[r2SCAN] trigonal HfWN [P3m1]: average DOS within approximately ±0.2 eV of the Fermi level = 0.304 states/eV per atom, mean Fermi velocity ⟨v_F⟩ = 6.471 10⁵ m/s, G_VRH = 134.8 GPa, Young's modulus E in the Hill approximation = 345.1 GPa, elastic stiffness coefficient c11 = 447.8 GPa, elastic stiffness coefficient c12 = 120.6 GPa
[PBEsol] purple plague (AuAl2) [Fm-3m], +1% biaxial strain in the (001) plane: average DOS within approximately ±0.2 eV of the Fermi level = 0.304 states/eV per atom, mean Fermi velocity ⟨v_F⟩ = 10.75 10⁵ m/s, direction-averaged Drude plasma frequency = 7.611 eV, bare in-plane plasma frequency ω_p,ab = 7.685 eV, Drude ħω_p (c-axis component) = 7.460 eV, orientation-averaged ρλ product = 10.12 10⁻¹⁶ Ω m²
[PBE] VTiSi4 [F222]: average DOS within approximately ±0.2 eV of the Fermi level = 0.338 states/eV per atom
[AM05] tetragonal CaNi₂P₂ [I4/mmm], constrained to the YNi₂P₂ lattice: average DOS within approximately ±0.2 eV of the Fermi level = 0.426 states/eV per atom
[r²SCAN+SOC] rhombohedral In₂NSb [R3m]: average DOS within approximately ±0.2 eV of the Fermi level = 0.275 states/eV per atom
[r2SCAN] hcp Mg [P6₃/mmc]: average DOS within approximately ±0.2 eV of the Fermi level = 0.388 states/eV per atom, direction-averaged Drude plasma frequency = 7.383 eV, bare in-plane plasma frequency ω_p,ab = 7.158 eV, Drude ħω_p (c-axis component) = 7.814 eV, orientation-averaged ρλ product = 10.49 10⁻¹⁶ Ω m², ρλ figure of merit for basal-plane transport = 11.02 10⁻¹⁶ Ω m²
[r2SCAN] rock-salt TiC [Fm-3m]: average DOS within approximately ±0.2 eV of the Fermi level = 0.130 states/eV per atom, direction-averaged Drude plasma frequency = 3.824 eV, orientation-averaged ρλ product = 23.36 10⁻¹⁶ Ω m²
[vdW-DF-cx] LiGaGe [F-43m]: average DOS within approximately ±0.2 eV of the Fermi level = 0.028 states/eV per atom
[PBEsol] Cu3Pt [Fm-3m]: average DOS within approximately ±0.2 eV of the Fermi level = 0.320 states/eV per atom, mean Fermi velocity ⟨v_F⟩ = 7.543 10⁵ m/s, direction-averaged Drude plasma frequency = 6.501 eV, orientation-averaged ρλ product = 9.288 10⁻¹⁶ Ω m²
[r2SCAN] cubic Mg₂Sb [Fm3̄m]: average DOS within approximately ±0.2 eV of the Fermi level = 0.655 states/eV per atom, mean Fermi velocity ⟨v_F⟩ = 7.852 10⁵ m/s, direction-averaged Drude plasma frequency = 6.443 eV, orientation-averaged ρλ product = 9.510 10⁻¹⁶ Ω m²
[PBE] rock-salt TaC [Fm-3m], at 8 GPa: average DOS within approximately ±0.2 eV of the Fermi level = 0.300 states/eV per atom, mean Fermi velocity ⟨v_F⟩ = 9.897 10⁵ m/s
[PBEsol] hexagonal WC [P6̄m2]: average DOS within approximately ±0.2 eV of the Fermi level = 0.146 states/eV per atom, direction-averaged Drude plasma frequency = 3.314 eV, bare in-plane plasma frequency ω_p,ab = 3.348 eV, Drude ħω_p (c-axis component) = 3.245 eV, orientation-averaged ρλ product = 24.79 10⁻¹⁶ Ω m², ρλ figure of merit for basal-plane transport = 23.54 10⁻¹⁶ Ω m²
[PBE] NiAs-type SnCu, +2.4% isotropic strain within the (0001) plane: average DOS within approximately ±0.2 eV of the Fermi level = 0.351 states/eV per atom, mean Fermi velocity ⟨v_F⟩ = 10.82 10⁵ m/s, strain energy per atom = 10.79 meV atom⁻¹, average in-plane stress (tensile positive) = 3.417 GPa
[PBEsol] LiAg7 [Fm-3m], on the lattice of LiPt7: average DOS within approximately ±0.2 eV of the Fermi level = 0.281 states/eV per atom
[PBEsol] antifluorite Mg₂Sn, at a pressure of 1 GPa (remark: doubtful): average DOS within approximately ±0.2 eV of the Fermi level = 0.077 states/eV per atom
[r2SCAN] orthorhombic VW₂MoC₄ [Pmm2]: average DOS within approximately ±0.2 eV of the Fermi level = 0.392 states/eV per atom, G_VRH = 228.2 GPa, Young's modulus E in the Hill approximation = 565.1 GPa, Poisson's ratio from the Hill-averaged bulk and shear moduli = 0.238, longitudinal sound velocity v_l (polycrystalline) = 7.585 km s⁻¹, transverse sound velocity v_t of the polycrystalline aggregate = 4.446 km s⁻¹
[PBE] tetragonal RhPtIr₂ [P4/mmm]: average DOS within approximately ±0.2 eV of the Fermi level = 1.197 states/eV per atom, mean Fermi velocity ⟨v_F⟩ = 4.272 10⁵ m/s
[LDA] cubic Al [Fm3̄m], at a pressure of 10 GPa: average DOS within approximately ±0.2 eV of the Fermi level = 0.364 states/eV per atom, mean Fermi velocity ⟨v_F⟩ = 14.71 10⁵ m/s, direction-averaged Drude plasma frequency = 12.48 eV, orientation-averaged ρλ product = 4.965 10⁻¹⁶ Ω m² [experimental value: Al (Fm-3m) at ambient pressure: plasma energy = 14.98 eV, product of resistivity and mean free path = 7.6 10⁻¹⁶ Ω m² (single crystal, by Fuchs' model, residual resistivity against thickness)]
[r2SCAN] BaRh2 [Fd-3m], on the lattice of SrRh2: average DOS within approximately ±0.2 eV of the Fermi level = 1.070 states/eV per atom, direction-averaged Drude plasma frequency = 4.279 eV, orientation-averaged ρλ product = 9.316 10⁻¹⁶ Ω m²
[PW91] RuNi [P4/mmm]: average DOS within approximately ±0.2 eV of the Fermi level = 1.345 states/eV per atom, direction-averaged Drude plasma frequency = 7.556 eV, bare in-plane plasma frequency ω_p,ab = 7.733 eV, Drude ħω_p (c-axis component) = 7.187 eV, orientation-averaged ρλ product = 4.364 10⁻¹⁶ Ω m², ρλ figure of merit for basal-plane transport = 4.325 10⁻¹⁶ Ω m²
[r2SCAN] AlB2-type TiB2 [P6/mmm], +2% biaxial strain in the (0001) plane, other dimensions held: average DOS within approximately ±0.2 eV of the Fermi level = 0.130 states/eV per atom, direction-averaged Drude plasma frequency = 3.406 eV, bare in-plane plasma frequency ω_p,ab = 3.487 eV, Drude ħω_p (c-axis component) = 3.237 eV, orientation-averaged ρλ product = 25.40 10⁻¹⁶ Ω m², ρλ figure of merit for basal-plane transport = 24.11 10⁻¹⁶ Ω m²
[PBE] AlB2-type YB₂ [P6/mmm]: average DOS within approximately ±0.2 eV of the Fermi level = 0.320 states/eV per atom, mean Fermi velocity ⟨v_F⟩ = 6.128 10⁵ m/s, direction-averaged Drude plasma frequency = 5.172 eV, bare in-plane plasma frequency ω_p,ab = 5.370 eV, Drude ħω_p (c-axis component) = 4.752 eV, orientation-averaged ρλ product = 11.63 10⁻¹⁶ Ω m²
[LDA] L12 HfIr₃: average DOS within approximately ±0.2 eV of the Fermi level = 0.672 states/eV per atom, mean Fermi velocity ⟨v_F⟩ = 5.225 10⁵ m/s
[WC] tetragonal LiAlGe [P4/nmm] (remark: doubtful): average DOS within approximately ±0.2 eV of the Fermi level = 0.159 states/eV per atom
[revPBE] trigonal Ga₂PSb [P3m1]: average DOS within approximately ±0.2 eV of the Fermi level = 0.038 states/eV per atom
[revPBE] cubic ScS [Fm3̄m], constrained to the YS lattice: average DOS within approximately ±0.2 eV of the Fermi level = 0.663 states/eV per atom, mean Fermi velocity ⟨v_F⟩ = 6.104 10⁵ m/s
[PBEsol] tetragonal Na₂Li [I4/mcm]: average DOS within approximately ±0.2 eV of the Fermi level = 0.491 states/eV per atom, direction-averaged Drude plasma frequency = 5.516 eV, bare in-plane plasma frequency ω_p,ab = 5.434 eV, Drude ħω_p (c-axis component) = 5.675 eV, orientation-averaged ρλ product = 14.23 10⁻¹⁶ Ω m², ρλ figure of merit for basal-plane transport = 15.09 10⁻¹⁶ Ω m²
[TPSS] cubic ZrAl₃ [Pm3̄m], constrained to the ZrIr₃ lattice: average DOS within approximately ±0.2 eV of the Fermi level = 0.403 states/eV per atom, mean Fermi velocity ⟨v_F⟩ = 7.855 10⁵ m/s
[PBE] cubic Mo [Im3̄m]: average DOS within approximately ±0.2 eV of the Fermi level = 0.633 states/eV per atom, mean Fermi velocity ⟨v_F⟩ = 7.740 10⁵ m/s, G_VRH = 117.5 GPa, Young's modulus E in the Hill approximation = 306.5 GPa, elastic stiffness coefficient c11 = 460.5 GPa, elastic stiffness coefficient c12 = 161.6 GPa [experimental value: shear modulus = 125 GPa (polycrystal, 293 K), Young's modulus = 331 GPa (298 K), C11 = 460 GPa (single crystal, 293 K, ultrasonic), C12 = 172.92 GPa (bcc)]
[r2SCAN] gray tin (Sn), +1% isotropic strain within the (001) plane: average DOS within approximately ±0.2 eV of the Fermi level = 0.035 states/eV per atom, strain energy per atom = 1.474 meV atom⁻¹, average in-plane stress (tensile positive) = 0.652 GPa
[PBE] hexagonal WMo₃N₄ [P6̄m2]: average DOS within approximately ±0.2 eV of the Fermi level = 0.362 states/eV per atom
[r2SCAN] CoPtNiAl3 [P4mm]: average DOS within approximately ±0.2 eV of the Fermi level = 0.433 states/eV per atom